At the optB88-vdW level, 2H-tungsten(IV) selenide (-3.6% uniaxial strain along [0001]) shows an average volume per atom of 20.8 Å3/atom. Experiment gives unstrained WSe2 (P63/mmc) a volume of 20.15 Å³/atom (diffraction).

According to GGA-PBE, TiSnS4 (Imma) (-0.75% biaxial strain in the (100) plane) has an average volume per atom of 22.2 Å3/atom.

At the GGA-PBEsol level, stishovite (SiO2) (P42/mnm) shows a calculated minimum direct band gap of 5.354 eV. Experiment gives SiO2 (P42/mnm) an optical gap of 8.75 eV (single crystal, 290 K, optical absorption threshold).

At the PET-MAD-S 1.6 (machine-learned potential) level, rock-salt scandium mononitride (+1% uniaxial strain along [001]) shows an E_strain of 1.198 meV atom⁻¹ and a tension-positive uniaxial stress of 3.514 GPa.

At the PBE+U level, B1 cadmium(II) oxide shows a GH of 57.38 GPa, an E_Hill of 151.4 GPa, an elastic stiffness c11 of 212.5 GPa, an elastic stiffness c12 of 100.9 GPa, an elastic stiffness c13 of 104.3 GPa and an elastic stiffness c33 of 215.4 GPa.

At the GGA-PBE level, Fe2Co3Ni3 (P-4m2) (-1% biaxial strain in the (001) plane) shows a lattice constant a of 3.524 angstrom, a unit-cell edge length c of 7.073 angstrom, a crystal density of 8.784 g/cm^3, an avg. NN distance rNN of 2.489 angstrom, a shortest Ni nearest-neighbour distance of 2.489 angstrom and a distance from nickel to the furthest atom in its first coordination sphere of 2.504 angstrom.

At the GGA-PBE level, Fe2CoNi (P2/m) (-2.4% biaxial strain in the (100) plane, other dimensions held) shows an avg. NN distance rNN of 2.387 angstrom, a shortest Co nearest-neighbour distance of 2.380 angstrom and a distance from cobalt to the furthest atom in its first coordination sphere of 2.451 angstrom.

According to PW91, VW7N8 (P3m1) has a DOS near EF (about ±0.4 eV) of 0.423 states/eV per atom.

According to r2SCAN+rVV10, orthorhombic perovskite sodium magnesium trifluoride has a ΔEf of -3.55 eV/atom. Experiment gives it a formation enthalpy of -1716 kJ/mol (298 K).

According to GGA-PBEsol, LiBiHf₂O₆ (I4̄2m, No. 121) (at 8 GPa) has an effective mass of electrons of 0.44 m₀.

According to GGA-PBE, PtAg₃ (Pnnm, No. 58) has a ΔEf of 0.00 eV/atom.

At the TPSS level, Hf4CN3 (Cmmm) (+3% biaxial strain in the (100) plane) shows a calculated bandgap of 0.00 eV.

According to DFT-LDA, GaInAsSb (P3m1) has a GH of 29.34 GPa, an E_Hill of 75.25 GPa, an elastic stiffness c11 of 101.2 GPa, an elastic stiffness c12 of 41.46 GPa, an elastic stiffness c13 of 28.20 GPa and an elastic stiffness c33 of 120.5 GPa.

At the GGA-PBE level, SnSi₅ (C2/m, No. 12) (+3% biaxial strain in the (100) plane, other dimensions held) shows a calculated bandgap of 0.40 eV.

According to MACE-MPA-0 (machine-learned potential), CSi₇ (R3, No. 146) (-1.5% uniaxial strain along [11-20]) has an average volume per atom of 15.7 Å3/atom.

At the HSE level, HfTiZr₂O₈ (I4̄2m, No. 121) (+1.5% biaxial strain in the (110) plane) shows a calculated minimum direct band gap of 5.197 eV.